Ga6P3NSb2 (Cm)
functional: r2SCAN meta-GGA
volume: 21.0 Å³/atom

Sc2Cd2O5 (R3m)
functional: MACE-MPA-0 (machine-learned potential)
volume: 14.3 Å³/atom

MnCu2SiSe4 (I-42m), +1.6% equibiaxial strain in (001)
functional: SevenNet-0 (machine-learned potential)
volume: 22.3 Å³/atom

Mg2LiNS (P4/mmm)
functional: r2SCAN meta-GGA
volume: 13.3 Å³/atom

In2ZnTi2Zr (I4/mmm)
functional: HSE06 hybrid DFT
volume: 18.8 Å³/atom

Sc3Ga2N5 (C2/m)
functional: HSE06 hybrid DFT
volume: 10.6 Å³/atom

CdAl2S4 (cadmium aluminum sulfide) (I4/m)
functional: mBEEF
volume: 24.4 Å³/atom
measured: CdAl2S4 (I-4): volume 22.82 Å³/atom (diffraction)

HgCdS2 (P-4m2)
functional: Stillinger-Weber (force field)
volume: 25.0 Å³/atom